Simulation summary

rutile tin(IV) oxide, -0.8% biaxial strain in the (001) plane by MACE-MPA-0 (machine-learned potential) → volume 12 Å³/atom [experiment: unstrained SnO2 (P42/mnm): volume = 11.97 Å³/atom (diffraction)]
PdNiGe in P3m1 by PBE → volume 14 Å³/atom
Ni4PtFe in #156, -0.5% biaxial strain in the (0001) plane by EAM (force field) → volume 12 Å³/atom
AgP2SbSe6 in #5 by r2SCAN+D3(BJ) → volume 26 Å³/atom
Os3NiSb3As5 in Pm, -2% biaxial strain in the (001) plane by PBE → volume 18 Å³/atom
V2LaGeSi in #74 by PBE → volume 19 Å³/atom
Cd3Se2Te in #71 by revTPSS → volume 24 Å³/atom
TiSnSi2O8 in P3, at 4 GPa by rigid-ion Morse (force field) → volume 19 Å³/atom